Calculated properties

Compound, Symmetry, Case, Functional, Remark, Result, observed
BaAgMnF₆, Cc, -, DFT-r2SCAN, -, net magnetic moment μ 0.45 Bohr magnetons per atom, -
Li₄PH, I4₁/a, -, r2SCAN+D4, -, calculated min. direct gap 2.019 eV, -
W3MoS8, P-6m2, at 6 GPa, GFN1-xTB (tight binding), -, hole conductivity effective mass (directional harmonic mean) 0.536 m_e, -
IrCo₂Ni, P4/mmm, under 12 GPa pressure, WC, -, DOS within ~0.2 eV of EF 1.509 states/eV per atom; average Fermi velocity 2.652 10⁵ m/s; spin polarisation of the electronic states near the Fermi level -29.27 %; maximum local spin moment 1.380 Bohr magnetons, -
Hf₂ZrNbO₈, Pmm2, "biaxial ε∥ = +0.8%, (001) plane", DFT-PBEsol, -, strain energy 2.375 meV/atom; average in-plane stress (tensile positive) 4.710 GPa, -
YInGa4Al2N8, Pm, -1.2% uniaxial strain along [100], DFT-PBE, -, hole conductivity effective mass (directional harmonic mean) 0.874 m_e, -
V₂Co₉Ni₃As₇, P-6, -, DFT-PBE, -, E_f -0.21 eV/atom, -
Pb₂NiZn₇O₁₀, P3m1, -, DFT-r2SCAN, -, net magnetic moment μ 0.10 Bohr magnetons per atom, -
fcc Au, -, -, DFT-PBE, -, V/N 17.9 Å3/atom, "volume = 16.88 Å³/atom (293 K, diffraction)"
PtNiCu2, C2/m, at 1.5 GPa, PET-OMat-S (machine-learned potential), -, lowest zone-center optical phonon frequency (negative if imaginary) 107.3 cm⁻¹, -
CoNi₇SiGe₇, Cm, "biaxially strained by +2.25% in the (100) plane, cell otherwise fixed", DFT-PBEsol, -, strain energy 12.43 meV/atom; average in-plane stress (tensile positive) 6.665 GPa, -
ScAlO₃, R-3c, under 5 GPa pressure, DFT-PBEsol, -, hole conductivity effective mass (directional harmonic mean) 0.910 m_e, -
Li3Ge, Fm-3m, -, MACE-MPA-0 (machine-learned potential), without LO-TO splitting, maximum zone-center phonon frequency (no LO-TO splitting) 374 cm⁻¹, -
oP10-FeB₄, -, -, DFT-PBEsol, -, DOS within ~0.2 eV of EF 0.317 states/eV per atom, -
YTaO₄, P-4m2, under 2.5 GPa pressure, HSE06@PBE, -, calculated min. direct gap 4.794 eV, YTaO4 (C2/c) at ambient pressure: band gap = 5.0 eV (transmittance)
CuW3, Fm-3m, -, RPBE, -, N(EF) 1.175 states/eV per atom, -
wurtzite GaP, -, -, SevenNet-0 (machine-learned potential), -, V/N 20.9 Å3/atom, GaP (F-43m): volume = 20.24 Å³/atom (diffraction)
HfSiO4, F-43m, -, PW91, -, calculated energy band gap 4.78 eV, HfSiO4 (amorphous): band gap = 6.0 eV
Ge₃C, P3m1, under 12 GPa pressure, MACE-MPA-0 (machine-learned potential), -, V/N 15.4 Å3/atom, -
ordered CuIn₀.₅Al₀.₅O₂, P-3m1, under uniaxial strain of +3.6% in the [1-100] direction, DFT-r2SCAN, -, strain energy 6.998 meV/atom; uniaxial tensile stress (negative in compression) 5.130 GPa, -
Ga₃PAsSb, Imm2, -, PET-OMat-S (machine-learned potential), without LO-TO splitting, maximum zone-center phonon frequency (no LO-TO splitting) 315 cm⁻¹, -
ordered Sc₀.₅Al₀.₅N, P-4m2, -, revTPSS, -, hole conductivity effective mass (directional harmonic mean) 1.915 m_e, -
anatase TiO₂, -, under 9 GPa pressure, DFT-PBEsol, -, unit-cell parameter a 3.752 Å; c-axis length 9.221 Å; theoretical density 4.087 g/cm3; average nearest-neighbor distance ⟨dNN⟩ 1.908 Å; ⟨d⟩ from the Ti site to its 6 NNs 1.924 Å, "TiO2 (anatase, I41/amd) at ambient pressure: a = 3.785, c = 9.513 Å (powder, diffraction database), density = 3.9 g/cm³"
RuCoSi₄, R-3m, under 4 GPa pressure, PET-OMat-S (machine-learned potential), -, V/N 13.7 Å3/atom, -